Compound; Space group; System; expt.; Functional; Calculated direct gap Eg,dir [eV]
GaAl2Sb3; P3m1, No. 156; (11-20)-oriented surface, 6.5 Å thick; -; SCAN; 0.518
BO2N; Pmm2; -; -; HSE06@PBE; 2.453
2H-WS2; P63/mmc; sheet, 3 layers; bulk WS2 (P63/mmc): smallest direct gap 1.97 eV (spectroscopic ellipsometry); LAK; 2.021
orthorhombic GeS; -; atomically thin sheet, layer count 4; bulk GeS (Pnma): smallest direct gap 1.7 eV (single crystal, 20 K, photoreflectance); rev-vdW-DF2; 1.316
Cs6O2ICl; P-6m2; (11-20) surface, 16.2 Å film; -; SCAN; 1.614
ordered WS1.5Se0.5; Pmn2_1, No. 31; atomically thin sheet, number of layers: 1; -; DFT-HSE06; 2.381
ordered Ge0.25Si0.75; C2/m, No. 12; (100)-oriented surface, H-terminated 6.3 Å slab; -; DFT-PBEsol; 1.322
ordered Si0.5Sn0.5; P3m1, No. 156; (11-20)-oriented surface, H-terminated 4.2 Å slab; -; HSE06@PBE; 2.613
Li4WO4; I4/m, No. 87; (101)-oriented surface, 5.8 Å thick; -; DFT-PBEsol; 1.391
rutile HfO2; -; (001)-oriented surface, 9.7 Å thick; bulk HfO2 (monoclinic, P21/c): smallest direct gap 5.61 eV (powder, 300 K, diffuse reflectance); HSE06@PBE; 5.525
SnGe4SeTe4; R3m, No. 160; -; -; DFT-HSE06; 0.686
cubic GaN; -; (110)-oriented surface, 11.3 Å thick; bulk GaN (zincblende, F-43m): band gap 3.3 eV (0 K, direct); HSE06@PBE; 2.837
c-BN; -; (110)-oriented surface, 9.0 Å thick; BN (hexagonal (layered), P63/mmc): smallest direct gap 6.42 eV (film, 300 K, photocurrent excitation spectroscopy); PBE0@PBE; 4.941
ordered WS0.5Se1.5; C2/m, No. 12; atomically thin sheet, layer count 2; -; HSE06@PBE; 1.845
rutile (TiO2); -; (100)-oriented surface, 11.5 Å thick; bulk TiO2 (rutile, P42/mnm): smallest direct gap 3.2 eV; DFT-PBE; 2.114
LaYO3; P2_1/m, No. 11; (010)-oriented surface, 7.5 Å thick; -; WC; 3.682
SnBiSbTe4; R3m; sheet, 1 layer; -; DFT (LDA); 0.860
ZrGeO4; -; (001) slab, ~11 Å thick, outermost O replaced by Se; -; HSE06@PBE; 1.658
BeZn2S2Se; Imm2; (010) surface, 11.1 Å film; -; PBE0@PBE; 4.423
alpha-cristobalite SiO2; -; -; SiO2 (P42/mnm): optical gap 8.75 eV (single crystal, 290 K, optical absorption threshold); PBE0@PBE; 8.295
HfSSe; P2/m; sheet, 2 layers; -; HSE06@PBE; 1.587
ordered CdS0.5Se0.5; P4/nmm, No. 129; (100)-oriented surface, 8.0 Å thick; -; DFT-r2SCAN; 1.124
ordered Ga0.75Al0.25As; Cm, No. 8; (010)-oriented surface, 8.2 Å thick; Ga0.75Al0.25As (alloy, F-43m): band gap 1.81 eV (film, 300 K, direct, reflectivity); HSE06@PBE; 1.875
HgSnCO; R3m, No. 160; (11-20)-oriented surface, 7.2 Å thick; -; r²SCANh; 1.425